Calculated properties

SnNbS2 (tin niobium sulfide) [P-6m2, #187] | DFT (PBEsol) | calculated VBM–CBM gap 0.00 eV
Na2WO4 (sodium tungsten oxide) [C2/c, #15] | r2SCAN+rVV10 | calculated VBM–CBM gap 3.95 eV
LuInS2 (lutetium indium sulfide) [R-3m, #166] | hybrid DFT (HSE06) | calculated VBM–CBM gap 1.21 eV
K2Pd3Te4 (potassium palladium telluride) [Fmmm, #69] | hybrid DFT (HSE06) | calculated VBM–CBM gap 0.60 eV
Ba2AcTaO6 (barium actinium tantalum oxide) [R3, #146] | hybrid DFT (HSE06) | calculated VBM–CBM gap 5.46 eV
Sn2P2S6 [R-3, #148] | hybrid DFT (HSE06) | calculated VBM–CBM gap 2.09 eV
TiPd3 intermetallic [I4/mmm, #139] | DFT (PBEsol) | calculated VBM–CBM gap 0.00 eV
olivine-type CaMgGeO4 | hybrid DFT (HSE06) | calculated VBM–CBM gap 5.58 eV
LiCa2AgP2 [Pnma] | hybrid DFT (HSE06) | calculated VBM–CBM gap 1.36 eV
CaWO4 (calcium tungsten oxide) [I41/amd, #141] | hybrid DFT (HSE06) | calculated VBM–CBM gap 6.02 eV
GaSiSe [R-3m, #166] | HSE06+D3 | calculated VBM–CBM gap 1.54 eV
CdIn2S4 [Fd-3m] | DFT (r2SCAN) | calculated VBM–CBM gap 1.76 eV [measured: band gap = 2.28 eV (300 K, indirect, absorption)]
LuYS3 (lutetium yttrium sulfide) [Imm2, #44] | DD-r2SCANH with spin-orbit coupling | calculated VBM–CBM gap 3.02 eV
Mg2NiH4 (magnesium nickel hydride) [I-42m, #121] | r2SCAN+rVV10 | calculated VBM–CBM gap 0.17 eV [measured: Mg2NiH4 (low-temperature monoclinic, C2/c): band gap = 1.68 eV (powder, resistivity and reflection)]
KI (potassium iodide) [Fm-3m, #225] | G0W0 with spin-orbit coupling | calculated VBM–CBM gap 6.27 eV [measured: band gap = 6.0 eV (rocksalt)]
MgGeN2 [I-42d, #122] | hybrid DFT (HSE06) | calculated VBM–CBM gap 4.00 eV [measured: MgGeN2 (Pna21): band gap = 4.28 eV (film, optical transmittance)]
MgGeI4 [P2/m, #10] | hybrid DFT (HSE06) | calculated VBM–CBM gap 3.14 eV
half-Heusler LiMgBi [F-43m, #216] | evGW0 | calculated VBM–CBM gap 1.24 eV [measured: band gap = 0.4 eV (antifluorite type)]
Hg3Ga2S2Br4 [C2/m, #12] | hybrid DFT (HSE06) | calculated VBM–CBM gap 3.08 eV
MgTi3N4 [R-3m] | DFT (r2SCAN) | calculated VBM–CBM gap 0.00 eV
CaLuRhPt intermetallic [F-43m, #216] | DFT (r2SCAN) | calculated VBM–CBM gap 0.00 eV
Rb2KAu3As2 [R-3m] | hybrid DFT (HSE06) | calculated VBM–CBM gap 1.67 eV
BiSbTeSe2 [P21/m, #11] | r2SCAN+rVV10 | calculated VBM–CBM gap 0.67 eV [measured: BiSbTeSe2 (alloy, R-3m): band gap = 0.26 eV (5 K, onset of infrared transmittance)]
Ti2N2IBr [P21/m, #11] | r2SCAN+D4 | calculated VBM–CBM gap 0.00 eV
Li2Sr2MoN4 (lithium strontium molybdenum nitride) [P-1, #2] | DFT (PBEsol) | calculated VBM–CBM gap 1.76 eV
Na5H3O [Cm, #8] | rev-vdW-DF2 | calculated VBM–CBM gap 2.40 eV
NaAs4O6Br [C2/m] | hybrid DFT (HSE06) | calculated VBM–CBM gap 4.28 eV
CdSiP2 [I-42d] | G0W0 with spin-orbit coupling | calculated VBM–CBM gap 2.17 eV [measured: band gap = 2.2 eV]
Cs3BaHTe2 [I4mm, #107] | hybrid DFT (HSE06) | calculated VBM–CBM gap 2.70 eV
K2Li3TlO4 (potassium lithium thallium oxide) [P-1, #2] | hybrid DFT (HSE06) | calculated VBM–CBM gap 3.13 eV
ScTiO3 (scandium titanium oxide) [Pnma, #62] | r2SCAN+U | calculated VBM–CBM gap 1.11 eV
GeSi [Pmma, #51] | DFT (r2SCAN) | calculated VBM–CBM gap 0.56 eV [measured: Si0.5Ge0.5 (alloy, amorphous): optical gap = 1.43 eV (film, hydrogenated a-Si,Ge:H, about 50 at.% Ge, magnetron sputtered, Tauc plot)]